Computed values

Task: estimate the HISS result for calcium at the lanthanum position (Ca_La) in La3YO6 (R-3) (1 in 12).
Answer: calculated maximum gap around the Fermi energy 3.649 eV, calculated occupied-unoccupied gap 2.354 eV, net magnetic moment of the simulation cell (spin only) 1 Bohr magnetons and largest atomic spin magnetic moment 0.856 Bohr magnetons

Task: estimate the SevenNet-l3i5 (machine-learned potential) result for ordered W0.2Mo0.8Ge2 (Fmmm).
Answer: modulus of rigidity (Hill average) 70.31 GPa, Hill-averaged Young's modulus 185.3 GPa, isotropic Poisson ratio (VRH) 0.318, polycrystalline longitudinal sound velocity 5.322 km/s, isotropic aggregate V_S 2.751 km/s and elastic Debye temperature θ_D 368.4 K

Task: estimate the SevenNet-l3i5 (machine-learned potential) result for Er substituting for Ag in L12 Pt3Ag (Pm-3m) (1 in 8).
Answer: substitution energy -4.67 eV

Task: estimate the HISS result for the (100) surface of LaRhNiP2 (P4/nmm) (6.1 Å film) (remark: doubtful: it includes the strain energy of another functional's geometry).
Answer: E_surf 1.12 J m-2

Task: estimate the PBE0@PBE result for In2Ga2SSe3 (P3m1).
Answer: calculated maximum gap around the Fermi energy 2.096 eV and calculated occupied-unoccupied gap 2.096 eV

Task: estimate the r2SCAN result for Rh2MoO6 (P4_2/mnm).
Answer: unit-cell parameter a 4.609 angstrom and unit-cell parameter c 9.075 angstrom
As measured, Rh2MoO6 (P42/mnm) has a = 4.606, c = 9.063 Å (diffraction).

Q: What does TPSSh give for gallium(II) sulfide (GaS) (C2/m)?
A: The calculated VBM–CBM gap is 2.64 eV.
As measured, GaS (β) has a band gap of 2.5 eV (indirect).

Q: What does r2SCAN+rVV10 give for chlorine at the selenium position (Cl_Se) (next to 1 Nb and 2 Ti) in a sheet of Nb2TiSe6 (1 in 18) (remark: doubtful)?
A: The substitution energy is -1.52 eV.

Task: estimate the r2SCAN result for BaPd2SnSb (P4/nmm).
Answer: unit-cell parameter a 4.712 angstrom and unit-cell parameter c 10.96 angstrom

Q: What does PBEsol give for a (110) slab of CaCuO2 (Cmmm) (13.5 Å film)?
A: The E_surf is 1.19 J m-2.

Task: estimate the r2SCAN+SOC result for a (100) slab of LaPtPdAl2 (P4/nmm) (8.7 Å film).
Answer: E_surf 1.33 J m-2

Q: What does LC-ωPBE give for Cd3ZnSe2Te2 (Pmm2)?
A: The calculated maximum gap around the Fermi energy is 5.761 eV and the calculated occupied-unoccupied gap is 5.761 eV.

Q: What does LDA give for lead at the silver position (Pb_Ag) in KAgSe (P4/nmm) (1 in 8) (remark: doubtful: it includes the strain energy of another functional's geometry)?
A: The substitution energy is 1.17 eV.

Task: estimate the PBEsol result for a neutral carbon-site vacancy (V_C) in Hf2CN (R3m) (28-atom cell).
Answer: density of states within about 0.4 eV of the Fermi energy 0.414 states/eV per atom

Task: estimate the PBEsol result for the (100) surface of PtPdZn4 (C2/m) (16.2 Å film).
Answer: E_surf 1.12 J m-2

Q: What does PBEsol give for Au3Ag3Al2 (P-62m)?
A: The V/N is 16.5 A^3/atom.

Q: What does PET-OMat-S (machine-learned potential) give for Al3B2N4P (Imm2)?
A: The modulus of rigidity (Hill average) is 121.0 GPa, the Hill-averaged Young's modulus is 300.9 GPa, the highest Γ-point phonon frequency of the simulation cell is 967.7 1/cm, the excess enthalpy over a mechanical mixture of Imm2 B5N4P and Imm2 Al5N4P is 151.0 meV/atom, the isotropic Poisson ratio (VRH) is 0.243 and the polycrystalline longitudinal sound velocity is 10.57 km/s.

Q: What does optPBE-vdW give for a (0001) slab of Mg2PtAl (P6_3/mmc) (12.9 Å film) (remark: doubtful)?
A: The work function is 3.21 eV.

Task: estimate the PBEsol result for Ce2S3 (Pnma).
Answer: ΔH_f -2.05 eV atom⁻¹
Experiment gives Ce2S3 (phase not stated) a formation enthalpy of -284 kcal/mol (298 K).

Q: What does HSE06 give for iridium at the rhodium position (Ir_Rh) in CaRhN (P4_2/mmc) (1 in 8)?
A: The substitution energy is -0.14 eV.

Task: estimate the r2SCAN result for copper at the aluminum position (Cu_Al) in WAl12 (Im-3) (1 in 48).
Answer: unit-cell parameter a 7.528 angstrom, average of the 11 shortest interatomic distances from the doping site 2.762 angstrom and lattice volume change on a per-atom basis -0.449 %

Task: estimate the r2SCAN result for Ta4Ir (I4/m).
Answer: unit-cell parameter a 7.183 angstrom, unit-cell parameter c 3.326 angstrom, ρ_calc 17.73 g/cm3, average nearest-neighbor distance 2.802 angstrom and shortest interatomic distance d_min 2.802 angstrom

Q: What does r2SCAN0 give for CaScAsO (Pmma)?
A: The calculated maximum gap around the Fermi energy is 1.304 eV and the calculated occupied-unoccupied gap is 1.304 eV.

Q: What does PBEsol give for zinc at the gallium position (Zn_Ga) in gallium(III) sulfide (Ga2S3) (I4_1md) (1 in 16)?
A: The substitution energy is 1.27 eV.

Task: estimate the HSE06 result for a (010) slab of InGa3PAs3 (P1) (4.0 Å film).
Answer: valence band maximum below the vacuum level 5.72 eV

Q: What does r2SCAN give for neutral antisite lanthanum on the palladium sublattice (La_Pd) in LaPd2O4 (I4_1/a) (28-atom cell)?
A: The density of states within about 0.4 eV of the Fermi energy is 0.528 states/eV per atom.

Q: What does PBEsol give for a neutral vanadium-site vacancy (v_V) (site 1 of 2) in HfV3C4 (R-3m) (32-atom cell)?
A: The density of states within about 0.4 eV of the Fermi energy is 0.423 states/eV per atom.

Task: estimate the mBEEF result for a (10-10) slab of strontium phosphide (Sr3P2) (P-3m1) (8.8 Å film).
Answer: conduction band minimum below the vacuum level 3.45 eV

Q: What does PET-OMat-S (machine-learned potential) give for SrLa4Se5 (I4/mmm) (remark: without LO-TO splitting)?
A: The top zone-centre optical mode is 175 1/cm.

Q: What does HSE06 give for a (010) slab of IrIn (C2/m) (8.9 Å film)?
A: The calculated VBM–CBM gap is 0.00 eV.

Q: What does TM give for a (100) slab of MgAg2Cu (I4/mmm) (10.0 Å film)?
A: The calculated VBM–CBM gap is 0.00 eV.

Q: What does PBEsol give for a (110) slab of MgIr8 (I4/mmm) (11.5 Å film)?
A: The work function is 5.53 eV.